When CoIr2Si6 (P-3m1, #164) is calculated with optB86b-vdW, the atomic volume is 15 Å³/atom.
We ran PET-OMat-S (machine-learned potential) on B2 YZn (Pm-3m) (at 6 GPa) and found that its atomic volume is 21 Å³/atom. When YZn (Pm-3m) at ambient pressure is measured, the volume is 22.90 Å³/atom (diffraction).